A Br_Se center in orthorhombic ordered Mg₀.₂₅Cd₀.₇₅Se₀.₂₅Te₀.₇₅ [Amm2] (substituted fraction x = 1/4) was studied in HSE06, where its computed widest band gap in the vicinity of the Fermi level equals 1.451 eV and its computed HOMO-LUMO gap equals 0.000 eV.
Within HSE06, Pt substituting for V in B-V2O5 [C2/c] (25% Pt) (remark: doubtful) is found to have a computed widest band gap in the vicinity of the Fermi level of 1.092 eV. Experimentally, undoped V2O5 (Pmmn) has a band gap of 2.17 eV.
A Ga_Zn center (site 1 of 2) in tetragonal ordered Mg₀.₂₅Cd₀.₂₅Zn₀.₅Te [I4̄] (substituted fraction x = 1/8) was studied in r2SCAN+rVV10, where its computed widest band gap in the vicinity of the Fermi level equals 1.369 eV and its computed HOMO-LUMO gap equals 0.000 eV.
Within LDA, a S_O center in cubic double perovskite strontium aluminum tantalate (with 16.7% sulfur) is found to have a computed widest band gap in the vicinity of the Fermi level of 3.570 eV and a computed HOMO-LUMO gap of 3.570 eV.
Within r2SCAN, tetragonal In₂GaP₂As [I4̄m2] is found to have a computed widest band gap in the vicinity of the Fermi level of 0.845 eV and a computed HOMO-LUMO gap of 0.845 eV.
Within HLE16, a V_O× center (site 1 of 3) in namansilite (NaMnSi₂O₆) (40-atom host supercell) (remark: doubtful) is found to have a computed widest band gap in the vicinity of the Fermi level of 1.853 eV.
A V_Mg× center in rhombohedral ordered Mg₀.₂₅Cd₀.₇₅S₀.₅Se₀.₅ [R3m] (32-atom host supercell) was studied in r2SCAN+D4 (remark: doubtful: the moment doesn't fit the electron count, so bands are partly filled on this k-mesh), where its computed widest band gap in the vicinity of the Fermi level equals 1.446 eV and its computed HOMO-LUMO gap equals 0.000 eV.
tetragonal ordered Sr₀.₈Ca₀.₂O [I4/m] was studied in DD-PBE0, where its computed widest band gap in the vicinity of the Fermi level equals 5.887 eV and its computed HOMO-LUMO gap equals 5.887 eV.
A Ca_Sc center (next to 6 Cl) in rhombohedral Sc₇NiCl₁₂ [R3̄] (substituted fraction x = 1/14) was studied in HSE06 (remark: doubtful), where its computed widest band gap in the vicinity of the Fermi level equals 1.145 eV.
2H β-CuCNS was studied in mBJ, where its computed widest band gap in the vicinity of the Fermi level equals 2.493 eV and its computed HOMO-LUMO gap equals 2.493 eV. In the lab, it shows a band gap of 3.6 eV.
Within r2SCAN, trigonal MgMnTeO₆ [P312] (remark: not the ground state) is found to have a computed widest band gap in the vicinity of the Fermi level of 2.207 eV and a computed HOMO-LUMO gap of 2.207 eV.
Mo substituting for In in thortveitite-type In2Ge2O7 [C2/m] (1 in 6) was studied in HSE06, where its computed widest band gap in the vicinity of the Fermi level equals 2.537 eV, its computed HOMO-LUMO gap equals 1.249 eV, its net spin magnetisation per cell equals 3 Bohr magnetons and its largest single-site spin moment (m_max) equals 1.988 Bohr magnetons. As measured, undoped In2Ge2O7 (C2/m) has a band gap of 4.43 eV.
Within HSE06+D3(BJ), a V_S× center (site 1 of 4) in trigonal HfSn₃S₄Se₄ [P3m1] (36-atom host supercell) (remark: doubtful) is found to have a computed widest band gap in the vicinity of the Fermi level of 0.573 eV, a net spin magnetisation per cell of 0.500 Bohr magnetons and a largest single-site spin moment (m_max) of 0.022 Bohr magnetons.
A neutral Se-on-Pt antisite in TiPtS2Se2 [Pm] (24-atom cell) was studied in MS0, where its computed widest band gap in the vicinity of the Fermi level equals 0.917 eV and its computed HOMO-LUMO gap equals 0.917 eV.
Na4Ca2Ge2ICl11 [P1] (far pair) was studied in r2SCAN+rVV10, where its computed widest band gap in the vicinity of the Fermi level equals 3.698 eV and its computed HOMO-LUMO gap equals 3.698 eV.
Within r2SCANh, a S_Br center in tetragonal potassium bromoplatinite (K₂PtBr₄) [P4/mmm] (substituted fraction x = 1/16) is found to have a computed widest band gap in the vicinity of the Fermi level of 1.403 eV, a computed HOMO-LUMO gap of 1.403 eV and a net spin magnetisation per cell of 1 Bohr magnetons.
Within OFR2, Ga4B3As7 [Cm] is found to have a computed widest band gap in the vicinity of the Fermi level of 0.257 eV and a computed HOMO-LUMO gap of 0.257 eV.
Within r2SCAN+D4, BeHg3S4 [I-42m] is found to have a computed widest band gap in the vicinity of the Fermi level of 0.820 eV and a computed HOMO-LUMO gap of 0.820 eV.
Within HSE06, a Si_Al center (site 2 of 2) in orthorhombic Al₄TiGeO₁₀ [Amm2] (with 25% silicon) (remark: doubtful: the moment doesn't fit the electron count, so bands are partly filled on this k-mesh) is found to have a computed widest band gap in the vicinity of the Fermi level of 3.921 eV, a computed HOMO-LUMO gap of 0.000 eV, a net spin magnetisation per cell of 0.500 Bohr magnetons and a largest single-site spin moment (m_max) of 0.472 Bohr magnetons.
A Tl_Hg center in hexagonal Rb₆HgS₄ [P6₃mc] (substituted fraction x = 1/4) was studied in HSE06, where its computed widest band gap in the vicinity of the Fermi level equals 1.487 eV, its computed HOMO-LUMO gap equals 0.496 eV, its net spin magnetisation per cell equals 1 Bohr magnetons and its largest single-site spin moment (m_max) equals 0.185 Bohr magnetons.
Within r2SCAN+D3(BJ)-ATM, a V_K× center (4-fold site) in monoclinic K₃LiIrO₄ [C2/c] (36-atom host supercell) is found to have a computed widest band gap in the vicinity of the Fermi level of 0.821 eV and a computed HOMO-LUMO gap of 0.000 eV.
Within HSE06, monoclinic Rb₂LaBiSe₄ [P2/m] is found to have a computed widest band gap in the vicinity of the Fermi level of 2.369 eV and a computed HOMO-LUMO gap of 2.369 eV.
Within HSE06, cubic Mg₄HfSnO₈ [F4̄3m] is found to have a computed widest band gap in the vicinity of the Fermi level of 4.393 eV and a computed HOMO-LUMO gap of 4.393 eV.
A Ti_In center in tetragonal ordered In₀.₂Al₀.₈P₀.₄As₀.₆ [I4̄m2] (substituted fraction x = 1/5) was studied in r2SCAN0, where its computed widest band gap in the vicinity of the Fermi level equals 2.886 eV, its computed HOMO-LUMO gap equals 2.886 eV, its net spin magnetisation per cell equals 1 Bohr magnetons and its largest single-site spin moment (m_max) equals 0.929 Bohr magnetons.
Within HSE12s, a H_O center in powellite (calcium molybdenum oxide) (substituted fraction x = 1/16) is found to have a computed widest band gap in the vicinity of the Fermi level of 2.654 eV, a computed HOMO-LUMO gap of 2.571 eV, a net spin magnetisation per cell of 1 Bohr magnetons and a largest single-site spin moment (m_max) of 0.490 Bohr magnetons. In the lab, undoped CaMoO4 (I41/a) shows a band gap of 4.76 eV (single crystal, optical absorption edge).
Within GW (G0W0 from r2SCAN), a Te_I center (4-fold site) in triclinic RbMnI₃ [P1̄] (substituted fraction x = 1/18) (remark: doubtful) is found to have a computed widest band gap in the vicinity of the Fermi level of 2.465 eV.
Within PBEsol, a V_Li× center in monoclinic LiCa₂ReO₆ [C2/m] (40-atom host supercell) (remark: doubtful: the moment doesn't fit the electron count, so bands are partly filled on this k-mesh) is found to have a computed widest band gap in the vicinity of the Fermi level of 2.142 eV and a computed HOMO-LUMO gap of 0.000 eV.
A neutral He interstitial in Eu2H3Br [P-3m1] (24-atom cell) was studied in HSE06, where its computed widest band gap in the vicinity of the Fermi level equals 1.015 eV, its computed HOMO-LUMO gap equals 1.015 eV, its net spin magnetisation per cell equals 56 Bohr magnetons and its largest single-site spin moment (m_max) equals 6.712 Bohr magnetons.
α-gadolinium(III) sulfide was studied in HSE06, where its computed widest band gap in the vicinity of the Fermi level equals 1.159 eV, its computed HOMO-LUMO gap equals 1.159 eV and its largest single-site spin moment (m_max) equals 7.015 Bohr magnetons. Experiment gives Gd2S3 (phase not stated) a band gap of 2.55 eV.
A neutral Se vacancy (site 4 of 8) in Cu4Ga3AlSe8 [P1] (32-atom cell) was studied in PBEsol, where its computed widest band gap in the vicinity of the Fermi level equals 0.710 eV and its computed HOMO-LUMO gap equals 0.710 eV.
Within LDA, Mg3Cd5S8 [R3m] is found to have a computed widest band gap in the vicinity of the Fermi level of 1.359 eV and a computed HOMO-LUMO gap of 1.359 eV.
Within HSE06, RuSbP [Pmn21] is found to have a computed widest band gap in the vicinity of the Fermi level of 0.683 eV and a computed HOMO-LUMO gap of 0.683 eV.